Crystal	Symmetry	System	Method	Remark	Result	experiment
BiGdO₃	Cm, monoclinic	nitrogen atom occupying an oxygen lattice site (site 4 of 4), 16.7% N	r²SCAN	doubtful	theoretical largest gap near EF 1.227 eV	undoped BiGdO3 (fluorite-type cubic, Fm-3m): band gap 2.25 eV (powder, UV-Vis diffuse reflectance)
3R beta-CCuNS	-	-	MGGAC	-	theoretical largest gap near EF 2.552 eV; theoretical energy gap between occupied and unoccupied states 2.552 eV	optical gap 3.6 eV (β, p-type, absorption edge at 345 nm, diffuse reflectance)
Li₂O	Fm-3m, cubic	iridium atom occupying a lithium lattice site, 1 in 32	HSE	doubtful: the run may have ended in a false, metastable or unconverged electronic or spin state	theoretical largest gap near EF 1.333 eV; theoretical energy gap between occupied and unoccupied states 0.760 eV	undoped Li2O (Fm-3m): band gap 8.0 eV (single crystal)
Ga2AlAs3	P21	neutral Ga-on-Al antisite, 72-atom cell	HSE	-	theoretical largest gap near EF 1.817 eV; theoretical energy gap between occupied and unoccupied states 1.817 eV	-
Cd8AlZn15S24	P3m1	-	GGA-PBEsol	doubtful: the moment doesn't fit the electron count, so bands are partly filled on this k-mesh	theoretical largest gap near EF 1.332 eV; theoretical energy gap between occupied and unoccupied states 0.000 eV	-
ZrGe2N4	Cc	Sn substituting for Zr, 1 in 4	HSE	-	theoretical largest gap near EF 2.504 eV; theoretical energy gap between occupied and unoccupied states 2.504 eV	-
Si₇Sn	I-42m, tetragonal	-	r²SCAN	-	theoretical largest gap near EF 0.659 eV; theoretical energy gap between occupied and unoccupied states 0.659 eV	-
BSe	-	neutral vacancy on the selenium sublattice in a sheet, 36-atom cell	HSE	-	theoretical largest gap near EF 1.044 eV; theoretical energy gap between occupied and unoccupied states 0.975 eV	-
BLiMgN₂	I-4m2, tetragonal	-	HSEsol	-	theoretical largest gap near EF 3.699 eV; theoretical energy gap between occupied and unoccupied states 3.699 eV	-
P₃YZn₃	P6₃/mmc, hexagonal	neutral vacancy on the yttrium sublattice, 42-atom cell	WC	doubtful: the cells may differ in a second way, such as a distortion that only some of them made, so their differences needn't come from the stated change	theoretical largest gap near EF 0.224 eV	-
CdCsLaTe₃	Cmcm, orthorhombic	neutral vacancy on the tellurium sublattice (4-fold site), 36-atom cell	B1WC	-	theoretical largest gap near EF 2.215 eV; theoretical energy gap between occupied and unoccupied states 2.215 eV	-
MoO₇SeZn₂	P2₁, monoclinic	nitrogen atom occupying an oxygen lattice site (site 6 of 7), 1 in 28	GGA-PBEsol	-	theoretical largest gap near EF 2.744 eV; theoretical energy gap between occupied and unoccupied states 0.333 eV	-
HfO₆Pb₂Ti	P-1, triclinic	-	CAM-B3LYP	-	theoretical largest gap near EF 7.080 eV; theoretical energy gap between occupied and unoccupied states 7.080 eV	-
BiInMn₂O₆	R3, rhombohedral	antimony atom occupying a bismuth lattice site, 1 in 4	r2SCANh	-	theoretical largest gap near EF 1.509 eV; theoretical energy gap between occupied and unoccupied states 1.509 eV; total magnetization of the cell 34 Bohr magnetons; highest spin moment of any atom 4.300 Bohr magnetons	-
HfSe₄Te	C2/m, monoclinic	neutral vacancy on the selenium sublattice (next to 2 Hf and 1 Te), 36-atom cell	HSE06+D3(BJ)	-	theoretical largest gap near EF 1.114 eV; theoretical energy gap between occupied and unoccupied states 1.114 eV	-
AgBaFTe	P4/nmm, tetragonal	cadmium atom occupying a silver lattice site, 25% Cd	HSE	doubtful: a missing or small moment may come from starting with too little spin, or none	theoretical largest gap near EF 1.838 eV; total magnetization of the cell 0.000 Bohr magnetons; highest spin moment of any atom 0.000 Bohr magnetons	-
GeInO₃	P-31m, trigonal	-	HSE	-	theoretical largest gap near EF 2.731 eV; theoretical energy gap between occupied and unoccupied states 2.731 eV	-
BaMg₂S₃	Immm, orthorhombic	tellurium atom occupying a sulfur lattice site (6-fold site), 1 in 27	evGW0@r2SCAN	-	theoretical largest gap near EF 3.350 eV; theoretical energy gap between occupied and unoccupied states 3.350 eV	-
Al₆HfO₁₂Sr	C2, monoclinic	neutral vacancy on the oxygen sublattice (site 2 of 6), 40-atom cell	HSE	-	theoretical largest gap near EF 3.735 eV; theoretical energy gap between occupied and unoccupied states 3.735 eV	-
chalcopyrite BCuSe₂	-	-	PBEsol+SOC	-	theoretical largest gap near EF 1.346 eV; theoretical energy gap between occupied and unoccupied states 1.346 eV	-
HgTe₃Zn₂	Cm, monoclinic	-	r2SCANh	-	theoretical largest gap near EF 1.420 eV; theoretical energy gap between occupied and unoccupied states 1.420 eV	-
HgS₆Se₂Zn₇	P3m1, trigonal	neutral vacancy on the zinc sublattice (site 6 of 7), 48-atom cell	PBEsol+D3	doubtful: the moment doesn't fit the electron count, so bands are partly filled on this k-mesh	theoretical largest gap near EF 1.288 eV; theoretical energy gap between occupied and unoccupied states 0.000 eV	-
GaIn₂SSe₂	P3m1, trigonal	bromine atom occupying a selenium lattice site (site 2 of 4), 1 in 16	DSH	doubtful	theoretical largest gap near EF 0.589 eV; total magnetization of the cell 0.500 Bohr magnetons; highest spin moment of any atom 0.031 Bohr magnetons	-
Pb3O4	Pbam	Tl substituting for Pb (site 1 of 2), 16.7% Tl	HSE	-	theoretical largest gap near EF 1.368 eV; theoretical energy gap between occupied and unoccupied states 0.000 eV	undoped Pb3O4 (P42/mbc): band gap 2.1 eV (powder, optical)
cubic perovskite F₃MgTl	-	neutral thallium self-interstitial, 40-atom cell	r²SCAN	-	theoretical largest gap near EF 0.628 eV; theoretical energy gap between occupied and unoccupied states 0.000 eV	-
Cd₃Se₂Te₂Zn	Amm2, orthorhombic	bismuth atom occupying a tellurium lattice site, 1 in 8	HSE	doubtful	theoretical largest gap near EF 0.648 eV	-
AlBNP	R3m	Cd substituting for Al, 1 in 13	r2SCAN+D3(BJ)	-	theoretical largest gap near EF 1.109 eV; theoretical energy gap between occupied and unoccupied states 0.000 eV	-
F₇PbSb	P-1, triclinic	tin atom occupying a lead lattice site, 1 in 4	DD-r2SCANH	-	theoretical largest gap near EF 6.343 eV; theoretical energy gap between occupied and unoccupied states 6.343 eV	-
AsAu₂Cs₄Sb	Amm2, orthorhombic	-	r2SCAN0	-	theoretical largest gap near EF 2.387 eV; theoretical energy gap between occupied and unoccupied states 2.387 eV	-
Hf₂MoO₆	P-1, triclinic	iron atom occupying a molybdenum lattice site, 1 in 4	HISS	doubtful	theoretical largest gap near EF 2.434 eV; theoretical energy gap between occupied and unoccupied states 2.434 eV; total magnetization of the cell 8 Bohr magnetons; highest spin moment of any atom 3.593 Bohr magnetons	-
As₃Ga₆NP₂	C2, monoclinic	-	Hartree-Fock	-	theoretical largest gap near EF 6.881 eV; theoretical energy gap between occupied and unoccupied states 6.881 eV	-
Na3AlF6	P21/c	Ga substituting for Al, 1 in 4	r²SCAN	-	theoretical largest gap near EF 7.646 eV; theoretical energy gap between occupied and unoccupied states 7.646 eV	-